First-principles data

1. tetragonal HfFeBC (space group P4/nmm): GAM (remark: not the ground state; doubtful) cell volume per atom 10.3 Å³ per atom
2. orthorhombic Mg₅Ir₆Al (space group Immm): DFT-HSE06 theoretical band-gap energy 0.00 eV
3. V2ReS6 (space group Cm): rVV10 electronic DOS in a window of about ±0.2 eV centered on the Fermi energy 0.467 states/eV per atom, modulus of rigidity (Hill average) 34.01 GPa, isotropic Young's modulus in the Voigt–Reuss–Hill (VRH) scheme 84.93 GPa, ν_H 0.249
4. α-cristobalite GeO2 (space group P41212): MACE-MPA-0+D3(BJ) (machine-learned potential) cell volume per atom 14.9 Å³ per atom; vs experiment: GeO2 (P42/mnm): volume = 9.23 Å³/atom (diffraction)